Calculated properties

Q: What does PET-OMat-S (machine-learned potential) give for pyrochlore Bi2Sn2O7 (Fd-3m) (+4.5% biaxial strain in the (001) plane)?
A: The strain energy is 44.34 meV per atom and the ⟨σ_∥⟩ (tension positive) is 10.68 GPa.

Q: What does PBE give for orthorhombic Fe5Ni5Y2 (#38)?
A: The net magnetization is 1.13 μ_B/atom.

Q: What does PET-MAD-S 1.6+D3(BJ) (machine-learned potential) give for rhombohedral BiInSe2Te (#160)?
A: The lowest zone-center optical phonon frequency (negative if imaginary) is 30.79 1/cm.

Task: estimate the PET-MAD-S 1.6 (machine-learned potential) result for tetragonal BaO8PbW2 (#82).
Answer: lowest zone-center optical phonon frequency (negative if imaginary) 37.43 1/cm

Task: estimate the PBEsol result for rhombohedral BiH2NbO6 (#148).
Answer: average electron effective mass 0.83 m₀

Task: estimate the r2SCAN result for a free-standing 2D crystal of Br6CdGe.
Answer: valence band maximum below the vacuum level 7.31 eV

Task: estimate the PBE result for CrFePt2P2 (P-62m).
Answer: net magnetization 0.79 μ_B/atom

Q: What does HSE06 give for trigonal ordered Mg0.5Cd0.5Se (#156)?
A: The computed smallest direct gap is 2.266 eV.

Task: estimate the PBEsol result for tetragonal Ba2HfO6Zr (#123) (-2.4% biaxial strain parallel to (110)).
Answer: average electron effective mass 0.46 m₀

Experimentally, unstrained GaSb (zinc blende, F-43m) has a highest zone-centre phonon of 225.6 cm⁻¹ (Raman scattering).
Q: What does PW91 give for zinc-blende gallium antimonide (#216) (ε_biax = +4.5% in the (001) plane, all other strains zero) (remark: without LO-TO splitting)?
A: The top zone-centre optical mode is 190 1/cm.

Q: What does PBE give for Y3Ni13B2 (P6/mmm) (+1.5% biaxial strain in the (0001) plane, other dimensions held)?
A: The near-Fermi-level density of states (DOS, window half-width ≈ 0.4 eV) is 0.815 states/eV per atom, the spin polarisation of the electronic states near the Fermi level is -16.15 % and the largest atomic spin magnetic moment is 0.239 μ_B.

Task: estimate the PBE+D3(BJ) result for monoclinic In2Sb2SeTe5 (#6) (same cell size and shape as As2Sb2SeTe5).
Answer: avg. NN distance r_NN 2.891 Å and mean distance d_avg of the 6 nearest atoms from the In site 2.925 Å